compound & space group & system & method & remark & result & measured \\
\hline
perovskite KZnF₃ & Pm3̄m & -2.25% uniaxial strain along [001], other dimensions held & rSCAN & - & calculated minimum direct band gap 6.761 eV & - \\
CdNi₂O₄ & Fd3̄m & - & MACE-MPA-0 (machine-learned potential) & without LO-TO splitting & ω_max(Γ) 583 cm⁻¹ & - \\
YSbTe₄ & P6̄m2 & - & DFT-PBEsol & - & average volume per atom 32.0 Å^3/atom & - \\
CuSbTeSe & R3m & - & DFT-r2SCAN & doubtful: the gap is so narrow that the bands may be inverted & effective mass of electrons 0.06 mₑ & - \\
ordered Hf₀.₅Ti₀.₅O₂ & P4̄2₁m & +1% uniaxial strain along [100], other dimensions held & DFT-PBE & - & calculated energy gap 2.25 eV & Hf0.5Ti0.5O2 (orthorhombic, Pbcn): optical gap = 3.42 eV (film, annealed, indirect allowed transition, XPS Hf:Ti 0.38:0.62, optical absorption) \\
Cd4S3Te & Amm2 & +2% biaxial strain in the (010) plane & DFT-PBE & doubtful: the gap is so narrow that the bands may be inverted & hole conductivity effective mass (directional harmonic mean) 0.186 mₑ & - \\
CuTe & Fm3̄m & - & rev-vdW-DF2 & - & near-Fermi-level density of states (DOS, window half-width ≈ 0.2 eV) 0.522 states/eV per atom; mean Fermi velocity ⟨vF⟩ 9.130 10⁵ m/s; arithmetic mean of the Voigt and Reuss shear moduli 23.62 GPa; VRH Young's modulus 64.29 GPa; Voigt-Reuss-Hill Poisson ratio ν_VRH 0.361; vL (polycrystal) 3.740 km s⁻¹ & - \\
anatase-type SnO2 & I41/amd & - & DFT (LDA) & - & lowest optical phonon frequency at Γ (imaginary shown as negative) 148.2 cm⁻¹ & - \\
V₄Au₂Sn₂Si₅ & C2/m & - & DFT-PBE & - & average volume per atom 17.0 Å^3/atom & - \\
ordered Ge₀.₅Sn₀.₅O₂ & Cmmm & +3% uniaxial strain along [010] & DFT (LDA) & - & average volume per atom 10.6 Å^3/atom & - \\
CsRbZrCl₆ & F4̄3m & -1.6% uniaxial strain along [110] & DFT-PBE & - & strain energy Es 0.448 meV atom⁻¹; longitudinal stress in uniaxial tension (+) or compression (−) -0.215 GPa & - \\
double perovskite Ba₂CoWO₆ & - & -0.75% biaxial strain in the (001) plane & r2SCAN+rVV10 & - & spin polarisation in the vicinity of the Fermi level -100 %; maximum local spin moment 2.697 Bohr magnetons & unstrained Ba2CoWO6 (cubic double perovskite, rock-salt ordered, Fm-3m): ordered moment = 2 μB (powder, for Co, 2 K, neutron diffraction) \\